{"formula": "In8P7As", "sg": "Cm, #8", "case": "-1% biaxial strain in the (010) plane", "xc": "PBE", "hole mass (harmonic mean over directions) [m_e]": 0.085, "energy relative to the unstrained cell [meV/atom]": 2.005, "mean in-plane stress, positive in tension [GPa]": -1.189}
{"formula": "BC2P", "sg": "P222_1, #17", "case": "-3.6% uniaxial strain along [100]", "xc": "SevenNet-0 (machine-learned potential)", "remark": "doubtful: it relaxed to a cell whose proportions differ from the given one's by over 8%", "volume [Å³ per atom]": 8}
{"formula": "HfMo2N3", "sg": "P-3m1", "xc": "PET-OMAD-S (machine-learned potential)", "bulk modulus [GPa]": 318}
{"formula": "ScInGa2O6 (scandium indium gallium oxide)", "sg": "R3, #146", "xc": "MACE-MPA-0+D3(BJ) (machine-learned potential)", "volume [Å³ per atom]": 11}
{"formula": "Ba2ZrPbO6", "sg": "Fm-3m", "xc": "optB88-vdW", "electron effective mass [electron masses]": 0.37}
{"formula": "Hf2Zr2Se3S5", "case": "ultrathin sheet, -1.5% biaxial strain in its plane", "xc": "PBE", "mean distance to the nearest neighbour [Å]": 2.577, "height between the outermost atoms [Å]": 3.304, "shortest distance from Hf to its first shell of neighbours [Å]": 2.536, "longest distance from Hf to its first shell of neighbours [Å]": 2.685}
{"formula": "TaNbSe8 (tantalum niobium selenide)", "sg": "P422, #89", "xc": "PBEsol", "density of states within about 0.2 eV of the Fermi level [states/eV per atom]": 0.260, "shear modulus (Hill average) [GPa]": 34.76, "Young's modulus (Hill average) [GPa]": 85.49, "elastic constant C11 [GPa]": 114.1, "elastic constant C12 [GPa]": 27.75, "elastic constant C13 [GPa]": 14.24}
{"formula": "Ba2Bi2O2Se3", "sg": "C2/m, #12", "case": "-1.5% uniaxial strain along [010]", "xc": "PET-MAD-S 1.6 (machine-learned potential)", "volume [Å³ per atom]": 27, "observed": "unstrained Ba2Bi2O2Se3 (P21/c): volume = 26.45 Å³/atom (295 K, diffraction)"}
{"formula": "PbSi3CGe3", "sg": "R3m, #160", "xc": "PBE", "volume [Å³ per atom]": 21}
{"formula": "tetragonal ZrOS", "case": "-3% uniaxial strain along [110], other dimensions held", "xc": "PBEsol", "remark": "without LO-TO splitting", "highest zone-center phonon [cm⁻¹]": 619}
{"formula": "NaFeSn2O6 (sodium iron tin oxide)", "sg": "C2/c, #15", "case": "+1.6% biaxial strain in the (001) plane, other dimensions held", "xc": "PBEsol", "remark": "not the ground state; doubtful", "hole mass (harmonic mean over directions) [m_e]": 7.633}
{"formula": "SrCaZrTiO6", "sg": "Pmm2", "xc": "PBEsol", "calculated smallest direct gap [eV]": 2.811}
{"formula": "GeSiN2O", "sg": "Cm, #8", "case": "-1.5% biaxial strain in the (100) plane", "xc": "r²SCAN", "volume [Å³ per atom]": 13}
{"formula": "In2GaAlN4", "sg": "Pm", "xc": "PET-OMat-S (machine-learned potential)", "volume [Å³ per atom]": 13}
{"formula": "HfGeO4", "sg": "P2_1/c, #14", "xc": "PBEsol", "hole mass (harmonic mean over directions) [m_e]": 1.735}
{"formula": "wurtzite GaAs", "sg": "P6_3mc, #186", "case": "+2% biaxial strain in the (10-10) plane", "xc": "Tersoff (force field)", "lowest optical phonon at the zone centre (negative if imaginary) [cm⁻¹]": 91.77}
{"formula": "CoNbS4 (cobalt niobium sulfide)", "case": "ultrathin sheet, +1.5% uniaxial strain along a shortest lattice vector", "xc": "HSE06", "remark": "doubtful: the step to a band edge, which was taken from another method's bands, may not hold here", "calculated band gap [eV]": 1.2}
{"formula": "Cs4ZrSnI12 (cesium zirconium tin iodide)", "sg": "R-3m, #166", "case": "+0.75% biaxial strain in the (11-20) plane", "xc": "PBE", "calculated smallest direct gap [eV]": 0.643}
{"formula": "Ti2ZnSn", "sg": "Pmmm", "case": "at 1.5 GPa", "xc": "PET-OMat-S (machine-learned potential)", "volume [Å³ per atom]": 17}
{"formula": "Mn2Fe3Pt4Ni3", "sg": "Amm2", "case": "-1.5% uniaxial strain along [001]", "xc": "PBE", "volume [Å³ per atom]": 13}
{"formula": "AuGaSeTe", "sg": "R3m, #160", "xc": "vdW-DF-cx", "remark": "doubtful: it includes the strain energy of another functional's geometry", "formation energy [eV per atom]": -0.1}
{"formula": "Hf4VCr2N7 (hafnium vanadium chromium nitride)", "sg": "C2/m, #12", "xc": "r²SCAN", "calculated band gap [eV]": 0.0}
{"formula": "ZnGeN2", "sg": "R3m, #160", "xc": "MACE-MPA-0+D3(BJ) (machine-learned potential)", "formation energy [eV per atom]": -0.2}
{"formula": "Sc2GaN3", "sg": "P-3m1", "case": "-0.5% biaxial strain in the (0001) plane", "xc": "GW (G0W0 from PBE)", "calculated band gap [eV]": 1.7}
{"formula": "intermetallic LaNiZn", "sg": "P-62m, #189", "xc": "PBEsol", "calculated band gap [eV]": 0.0}
{"formula": "BaMg2P2 (barium magnesium phosphide)", "sg": "P-3m1, #164", "case": "+2.25% biaxial strain in the (0001) plane", "xc": "LDA", "hole mass (harmonic mean over directions) [m_e]": 0.330}
{"formula": "hcp Fe", "case": "+1.5% biaxial strain in the (0001) plane", "xc": "PBEsol", "volume [Å³ per atom]": 10, "observed": "unstrained Fe (Im-3m): volume = 11.73 Å³/atom (diffraction)"}
{"formula": "NaLuO2 (sodium lutetium oxide)", "sg": "I4_1/amd, #141", "case": "+1.5% biaxial strain in the (001) plane", "xc": "PBE", "lowest optical phonon at the zone centre (negative if imaginary) [cm⁻¹]": 99.55, "mean electronic relative permittivity": 3.655, "long-wavelength refractive index (mean over directions)": 1.912, "birefringence (extraordinary less ordinary index)": 0.013}
{"formula": "BaZrS2 (barium zirconium sulfide)", "sg": "R-3m, #166", "xc": "PBE", "calculated band gap [eV]": 0.0}
{"formula": "anti-CdCl2-type Cs2O", "sg": "R-3m, #166", "xc": "PET-MAD-S 1.6 (machine-learned potential)", "remark": "doubtful: it relaxed to a cell whose proportions differ from the given one's by over 8%", "lowest optical phonon at the zone centre (negative if imaginary) [cm⁻¹]": 54.02}
{"formula": "Cd3S2Se", "sg": "P31m, #157", "xc": "r²SCAN", "electron effective mass [electron masses]": 0.14}
{"formula": "SnGe2O6", "sg": "C2, #5", "case": "on the lattice of SnSi2O6", "xc": "vdW-DF-cx", "hole mass (harmonic mean over directions) [m_e]": 4.463}